Calculated properties

* Ga4Pt2Ti3 (C2/m): r2SCAN mean atomic volume 15.6 Å³ per atom
* Pd3RhMn4 (Pmmm): r2SCAN mean atomic volume 14.5 Å³ per atom
* Cu2DyGe2 (I4/mmm): r2SCAN mean atomic volume 16.6 Å³ per atom
* V2Sc (I4/mmm): r2SCAN mean atomic volume 17.4 Å³ per atom
* Ba8Ga10O41B12 (P-1): r2SCAN mean atomic volume 13.4 Å³ per atom
* Cu6La2Ca (P6/mmm): r2SCAN mean atomic volume 20.3 Å³ per atom
* SnCd6O8 (Fm-3m): r2SCAN mean atomic volume 13.7 Å³ per atom
* Cu3Mo2O8(OH)2 (P21/c): r²SCAN+U mean atomic volume 12.3 Å³ per atom [lab value: volume = 12.34 Å³/atom (diffraction)]